Simulation summary

When Lu$_2$O$_3$ [Cmcm] (-1% equibiaxial strain in (010)) is calculated with r2SCAN, the volume per atom is 12.5 Å³ per atom. In experiments on unstrained Lu2O3 (I213), the volume is 14.02 Å³/atom (diffraction).
We ran r2SCAN on Lu$_3$YO$_6$ [R-3] and found that its ΔH$_f$ is -3.86 eV atom⁻¹.
When TiMnPtZn [I-4m2] is calculated with HSE06, the maximum atom-resolved spin moment is 4.204 μ_B.
We ran EAM (force field) on Ru ([1-100]–[0001] shear strain: +2.25%) and found that its strain-induced change in total energy is 4.268 meV per atom and its stress in shear is 4.497 GPa.
We ran vdW-DF2 on YCu2O4 [I41/a] (+3% biaxial strain in the (001) plane) and found that its N(E) within ~0.4 eV of E$_F$ is 0.375 states/eV per atom, its near-E$_F$ spin polarization is 26.51 % and its maximum atom-resolved spin moment is 0.258 μ_B.
We ran PBEsol on ordered Cd$_{0.25}$Hg$_{0.5}$Zn$_{0.25}$Te [I-4] and found that its volume per atom is 32.7 Å³ per atom.
We ran LDA on InNbO$_4$ [P2/c] (remark: doubtful) and found that its m$_h$* (harmonic average over directions) is 1.927 mₑ.
When NiPd5Si3 [I-4m2] (-0.5% uniaxial strain along [100]) is calculated with SevenNet-l3i5 (machine-learned potential), the volume per atom is 15.3 Å³ per atom.
We ran rVV10 on C2H12F6N6Ti [C2/m] (at 8 GPa) and found that its volume per atom is 7.3 Å³ per atom.
When ScAgNiGa [P6$_3$mc] is calculated with LDA, the N(E) within ~0.2 eV of E$_F$ is 0.567 states/eV per atom.
When cubic Laves phase PuAl$_2$ is calculated with PBEsol (remark: not the ground state), the N(E) within ~0.2 eV of E$_F$ is 1.937 states/eV per atom, the near-E$_F$ spin polarization is 76.13 %, the Hill shear modulus is 34.99 GPa, the Hill-averaged Young's modulus is 91.67 GPa, the elastic tensor component C$_{11}$ is 150.5 GPa and the elastic tensor component C$_{12}$ is 45.20 GPa.
We ran PBEsol on antifluorite Mg2Ge [Fm-3m] (+2% uniaxial strain along [001], other dimensions held) and found that its 50th-percentile optical transition energy is 2.657 eV, its strain-induced change in total energy is 2.838 meV per atom and its applied uniaxial stress (σ > 0 for tension) is 2.175 GPa.
When Cu$_2$CdGeS$_2$Se$_2$ [C2] is calculated with PBEsol, the volume per atom is 20.9 Å³ per atom.
We ran HSEsol on RbKNaP [P6$_3$mc] and found that its calculated E$_{gap}$ is 0.85 eV.
We ran PBEsol on KF$_2$H [R-3m] and found that its ε(0) is 4.5.
We ran Stillinger-Weber (force field) on Cd5Zn2STe6 [Cm] and found that its lowest zone-centre optic mode frequency (negative when imaginary) is 47.71 cm^-1.